DFT results

r²SCAN+U gives CsYPuBr6 (P-31c) an average volume per atom of 44.0 Å3/atom. r2SCAN gives Y2Cu2Ga3 (C2/m) an average volume per atom of 18.1 Å3/atom. r²SCAN+rVV10 predicts that Cd2PtI8 (C2/m) has an average volume per atom of 38.4 Å3/atom. In the lab, Ca2PtGe3 (P6/mmm) shows a volume of 21.75 Å³/atom (diffraction). r2SCAN predicts that Ca2PtGe3 (Cm) has an average volume per atom of 20.4 Å3/atom. r2SCAN gives Sr3Rh3Sn (Cmcm) an average volume per atom of 25.0 Å3/atom. r2SCAN gives Y3Mg3PdCuAg (P-6) an average volume per atom of 22.2 Å3/atom. r2SCAN gives MgZnO2 (R-3m) an average volume per atom of 12.1 Å3/atom. r2SCAN predicts that Ca5Al4 (C2/m) has an average volume per atom of 29.4 Å3/atom. r²SCAN+U gives Ba2Cu3ScO6 (P4/mmm) an average volume per atom of 14.2 Å3/atom. r2SCAN predicts that NbWMo (I4mm) has an average volume per atom of 16.4 Å3/atom. r2SCAN gives Sr5Al5Bi (P-6m2) an average volume per atom of 29.2 Å3/atom. r2SCAN predicts that SrNdH5 (I4_1md) has an average volume per atom of 12.4 Å3/atom. r2SCAN predicts that LaMgSn (Pnma) has an average volume per atom of 28.4 Å3/atom. r2SCAN gives YPdTeO6 (P-31c) an average volume per atom of 12.8 Å3/atom. r2SCAN gives CuAu6Al2 (Fmmm) an average volume per atom of 16.1 Å3/atom. r2SCAN predicts that WMoNi2 (Pm) has an average volume per atom of 13.0 Å3/atom.